Calculated properties

r2SCAN+D3(BJ) predicts that monoclinic LaAlSe<sub>2</sub> (lanthanum aluminum selenide) (P2<sub>1</sub>) has an orientationally averaged effective hole mass (harmonic average) of 0.384 mₑ.
GGA-PBEsol gives triclinic Ca<sub>2</sub>HfZrGe<sub>2</sub>O<sub>10</sub> (P-1) a conduction-band effective mass of 0.45 mₑ.
HSE predicts that ZnTeO4 (P2/c) (at 12 GPa) has a calculated direct gap E<sub>g</sub>,dir of 3.529 eV.
r2SCAN+rVV10 predicts that Li2GeF6 (P-31m) (on the lattice of Li2SnF6) has a calculated band gap of 7.0 eV.
PET-OMat-S (machine-learned potential) gives rhombohedral Na<sub>3</sub>AuS<sub>2</sub> (sodium gold sulfide) (R-3c) a V/N of 24 Å^3/atom. Measurements on Na3AuS2 (R-3c) find a volume of 23.31 Å³/atom (diffraction).
GGA-PBEsol gives rhombohedral SrTlB<sub>2</sub>O<sub>6</sub> (R-3) a V/N of 13 Å^3/atom.
SCAN+rVV10 predicts that tetragonal Hf<sub>2</sub>NbAl intermetallic (P4/mmm) has a density of states N(E) averaged over approximately E<sub>F</sub> ± 0.2 eV of 1.113 states/eV per atom and an average band velocity magnitude at E<sub>F</sub> of 2.971 10⁵ m/s.
r²SCAN predicts that tetragonal Ta<sub>2</sub>CuAs<sub>4</sub> (tantalum copper arsenide) (P-4m2) (in the unit cell of Zr<sub>2</sub>CuAs<sub>4</sub>) has a density of states N(E) averaged over approximately E<sub>F</sub> ± 0.2 eV of 0.377 states/eV per atom.
GGA-PBEsol predicts that rhombohedral Au<sub>2</sub>In<sub>2</sub>PdSb (gold indium palladium antimonide) (R3m) has a V/N of 22 Å^3/atom.
r2SCAN+rVV10 predicts that trigonal Al<sub>2</sub>Ge (aluminum germanide) (P-3m1) has a calculated band gap of 0.0 eV.
r²SCAN gives tetragonal InAl<sub>2</sub>PAs<sub>2</sub> (I-4m2) a length of lattice vector a of 4.060 angstrom, a c of 17.26 angstrom, a crystal density of 4.082 g/cm3, an average distance from each atom to its closest neighbor of 2.459 angstrom, a shortest In–neighbor distance in the first coordination shell of 2.604 angstrom and a largest In–ligand distance in the first coordination shell of 2.604 angstrom.
HSE06+D3(BJ) gives monoclinic Hf<sub>2</sub>PtSe<sub>3</sub>STe<sub>2</sub> (Cm) (+2% biaxial strain parallel to (001)) a calculated band gap of 0.8 eV.
r²SCAN gives rhombohedral BaMgTe<sub>2</sub> (barium magnesium telluride) (R3m) an orientationally averaged effective hole mass (harmonic average) of 0.321 mₑ.
LDA gives rutile GeO<sub>2</sub> a calculated band gap of 1.7 eV. Measurements on it find a band gap of 4.68 eV (rutile, 10 K, optical absorption).
GGA-PBEsol gives tetragonal MgTaPt<sub>2</sub> intermetallic (P4/mmm) a V/N of 16 Å^3/atom.
GGA-PBEsol predicts that orthorhombic CaAuCu intermetallic (Imm2) has a V/N of 20 Å^3/atom.
GGA-PBEsol gives trigonal Zn<sub>2</sub>C (zinc carbide) (P-3m1) a V/N of 12 Å^3/atom.
HSE gives tetragonal CaCo<sub>2</sub>SiGe (I4mm) a formation energy from the elements of -0.3 eV atom⁻¹.
PET-OMat-S (machine-learned potential) predicts that tetragonal ScNbMn<sub>2</sub> intermetallic (P4/mmm) has a formation energy from the elements of 0.0 eV atom⁻¹.
HSE gives orthorhombic Ca<sub>2</sub>Rh<sub>2</sub>Ag intermetallic (Immm) (remark: without LO-TO splitting) an ω<sub>max</sub>(Γ) of 233 cm-1.
r²SCAN gives trigonal Hg<sub>3</sub>S<sub>2</sub>Se (P31m) a V/N of 27 Å^3/atom.
HSE gives cubic ZrV<sub>3</sub>C<sub>4</sub> (zirconium vanadium carbide) (Pm-3m) (in the unit cell of TaV<sub>3</sub>C<sub>4</sub>) (remark: without LO-TO splitting) an ω<sub>max</sub>(Γ) of 870 cm-1.
HSE gives monoclinic Ba<sub>2</sub>SrB<sub>2</sub>O<sub>6</sub> (C2/m) a calculated band gap of 5.3 eV.
optB88-vdW gives tetragonal Sc<sub>2</sub>PN (P4/mmm) (1.5 GPa) a density of states N(E) averaged over approximately E<sub>F</sub> ± 0.2 eV of 0.075 states/eV per atom.